Computed values

| crystal | symmetry | system | functional | result | lab value |
|---|---|---|---|---|---|
| Ag3Bi2Sr | P-3m1 | - | DFT (r2SCAN) | ΔEf -0.25 eV/atom | - |
| tantalum ditelluride | P6_3/mmc | - | DFT (LDA) | V/N 24.8 Å³ per atom | TaTe2 (C2/m): volume 26.32 Å³/atom (diffraction) |
| AsLaPt | I4_1md | - | DFT (r2SCAN) | ΔEf -1.45 eV/atom | - |
| As2BaLi2 | I4/mmm | - | r²SCAN+rVV10 | decomposition energy ΔEd (compound minus competing phases) -38 meV atom⁻¹ | - |
| Sr2CdWO6 | P21/c | - | DFT (r2SCAN) | ion-clamped dielectric constant 4.34; lowest zone-centre optical mode frequency 74 cm-1; highest zone-centre phonon wavenumber with the longitudinal-optical (LO) correction 816 cm-1; average frequency ω_avg of the polar lattice vibrations 172 cm-1 | - |
| SrPrCrO4 | I4mm | - | DFT (r2SCAN) | volumetric mass density 6.25 g/cm³; decomposition energy ΔEd (compound minus competing phases) -28 meV atom⁻¹ | - |
| Lu2BiO2 | I4/mmm | - | r²SCAN+rVV10 | transparency bandwidth above the lowest plasmon energy 0.52 eV; photon-energy span of the hyperbolic band 1.99 eV; chroma √(a*² + b*²) 49; L* colour parameter 71; colour coordinate a* 20; b* (yellowness/blueness) 45 | - |
| diphosphorus trisulfide | C2 | - | DD-r²SCANH | calculated bandgap energy 3.05 eV | - |
| epsilon-indium monoselenide | - | - | r²SCAN+rVV10 | ΔEf -0.65 eV/atom | InSe (phase not stated): formation enthalpy -118 kJ/mol, or -0.6115 eV/atom (298.15 K) |
| BiPSeS3 | P-1 | - | PBEsol, on the structure from r²SCAN+D4 | ε∞ (PBEsol) 7.7 | - |
| PRuTa4 | P4/mcc | - | DFT-PBEsol | logarithmically averaged phonon energy ħω_log 11.0 meV; clean-limit London penetration depth 116 nm; coherence length ξ of the defect-free superconductor 6 nm; superconducting gap variation over the Fermi surface 34 %; λ⟨ω²⟩ 331 meV² | - |
| K4O3 | I4/mcm | - | DFT (r2SCAN) | volumetric mass density 2.40 g/cm³; decomposition energy ΔEd (compound minus competing phases) 21 meV atom⁻¹; cohesive energy (E_coh) 2.86 eV/atom | - |
| Ac3GaN | Pm-3m | - | r²SCAN+rVV10 | magnetic moment per atom 0.00 Bohr magnetons per atom | - |
| BaBeI6Rb2 | Cmc2_1 | temperature: 300 | Boltzmann equation in r²SCAN | mean phonon Γ/ω at room temperature (r2SCAN BTE) 9.5 % | - |
| cubic platinum dibismuthide | - | - | r²SCAN+rVV10 | planar-surface αs 36 %; localised surface plasmon Q factor (−ε1/ε2) for 800 nm light 0.00 | - |
| Ba2H3I | P-3m1 | - | PET-OMAD, quasi-harmonic to first order (on a structure that the potential relaxed and DFT didn't) | MLIP-predicted CLTE at room temperature, averaged over the three axes 28.9 ppm/°C; MLIP-predicted mode-averaged Gruneisen parameter at room temperature 1.86; linear thermal expansion coefficient along the a axis at room temperature from a machine-learning potential 33.9 ppm/°C; b-axis CTE at room temperature (ML potential) 33.9 ppm/°C; thermal expansion coefficient along the c axis at room temperature from a machine-learned potential 19.0 ppm/°C | - |
| SSeZr | P-3m1 | - | r²SCAN+rVV10 | ΔEf -1.68 eV/atom | - |
| Ti2O3F2 | Cm | - | vdW-DF3-opt2 | magnetic moment per atom 0.00 Bohr magnetons per atom | - |
| Cd3Sr | P6_3/mmc | - | DFT (r2SCAN) | volumetric mass density 6.40 g/cm³; cohesive energy (E_coh) 1.52 eV/atom; density of states at the Fermi level 0.47 per eV per atom | - |
| CaTe3 | P4/mmm | - | DFT-PBEsol | ΔEf -0.78 eV/atom | - |
| Al3B3BeO12Th | R32 | - | DFT (r2SCAN) | ΔEf -3.08 eV/atom | - |
| Ca3NP | R-3c | - | G0W0@r²SCAN | smallest vertical quasi-particle gap at the G₀W₀ level with an r²SCAN reference 2.28 eV; energy of the minimum direct gap above Eg in r²SCAN-based G₀W₀ 0.00 eV | - |
| CuGeTi4 | I422 | - | DFT (r2SCAN) | magnetic moment per atom 0.00 Bohr magnetons per atom | - |
| RbBaAlF6 | F-43m | - | DFT (r2SCAN) | ω_max(Γ) without LO-TO splitting 605 cm-1; frequency ω of the phonon with the highest infrared intensity 605 cm-1; IR intensity ratio I_max/ΣI 54 %; IR intensity of the strongest mode 1118 km/mol per formula unit; total integrated infrared absorption intensity per unit volume 15.11 km/mol per Å³ | - |